First-principles data

| Crystal | Symmetry | Theory | Remark | Heat of formation [eV atom⁻¹] | experimental value |
|---|---|---|---|---|---|
| Fe₂NiSe₄ | C2/m, #12 | BEEF-vdW | doubtful: it includes the strain energy of another functional's geometry | -0.20 | - |
| Ca₄SbTe₂Br | Cccm, #66 | BLYP+D3(BJ) | doubtful: it includes the strain energy of another functional's geometry | -1.84 | - |
| TaHfMo₂C₂N₂ | C2/m, #12 | r2SCAN+rVV10 | doubtful: it includes the strain energy of another functional's geometry | -0.70 | - |
| La2ZnPtO6 | R-3 | r²SCAN | - | -2.45 | - |
| Ruddlesden-Popper strontium orthotitanate | - | TPSS | doubtful: it includes the strain energy of another functional's geometry | -3.13 | formation enthalpy -3.387 eV/atom (298 K, Kubaschewski's thermochemical tables) |
| MgCu2SnTe4 | P-42m | rVV10 | - | -0.28 | - |
| WSSe | Pnnm, #58 | PET-OMat-S+D3(BJ) (machine-learned potential) | - | -0.76 | - |
| Ac₄O₄Br₃Cl | I4mm, #107 | DFT-LDA | doubtful: it includes the strain energy of another functional's geometry | -3.39 | - |